Task: estimate the MACE-MPA-0 (machine-learned potential) result for RuFeP4 in P2/m, monoclinic (-1% (001) biaxial strain).
Answer: cell volume per atom 14 Å³/atom

Q: What does DFT-LDA give for rock-salt GeS in Fm-3m?
A: The cell volume per atom is 19 Å³/atom.
In the lab, GeS (Pnma) shows a volume of 20.54 Å³/atom (diffraction).

Task: estimate the MACE-MPA-0 (machine-learned potential) result for MgHgSn2O6 in R3, rhombohedral.
Answer: cell volume per atom 13 Å³/atom

Q: What does r2SCAN meta-GGA give for Tl2WBr6 in Fm-3m, cubic (-3% (111) biaxial strain)?
A: The cell volume per atom is 30 Å³/atom.

Q: What does HSE06 hybrid DFT give for Al2TeO6 in P-31m, trigonal (-1.5% (11-20) biaxial strain)?
A: The cell volume per atom is 9 Å³/atom.

Task: estimate the r2SCAN meta-GGA result for La4Cu4As3P in Imm2, orthorhombic (P = 6 GPa).
Answer: cell volume per atom 20 Å³/atom

Task: estimate the r2SCAN meta-GGA result for LiSeAsS in Cm, monoclinic (-1% (100) biaxial strain).
Answer: cell volume per atom 20 Å³/atom

Task: estimate the SevenNet-0 (machine-learned potential) result for PdAuSn6 in R-3, rhombohedral.
Answer: cell volume per atom 26 Å³/atom

Q: What does r²SCAN-L give for Ti2ZrRuN4 in P-6m2, hexagonal?
A: The cell volume per atom is 11 Å³/atom.

Q: What does r2SCAN meta-GGA give for BaCu2P2 in I4/mmm, tetragonal?
A: The cell volume per atom is 19 Å³/atom.

Task: estimate the r2SCAN meta-GGA result for Ba2SrRu3O9 in R-3m (at 3 GPa).
Answer: cell volume per atom 13 Å³/atom

Task: estimate the r2SCAN meta-GGA result for NaPb2Fe2N3 in C2/c, monoclinic.
Answer: cell volume per atom 19 Å³/atom

Task: estimate the HSE06 hybrid DFT result for AgCuAl2Se4 in Pmm2, orthorhombic.
Answer: cell volume per atom 23 Å³/atom

Q: What does PET-MAD-S 1.6 (machine-learned potential) give for defect pyrochlore lead metastannate (P = 2 GPa)?
A: The cell volume per atom is 15 Å³/atom.
Experimentally, PbSnO3 (Fd-3m) at ambient pressure has a volume of 15.39 Å³/atom (diffraction).

Q: What does r2SCAN meta-GGA give for ZrTiVN4 in Cmc21?
A: The cell volume per atom is 10 Å³/atom.

Q: What does rev-vdW-DF2 give for In3Ga5Se5S3 in P3m1 (+0.75% biaxial strain in the (0001) plane)?
A: The cell volume per atom is 26 Å³/atom.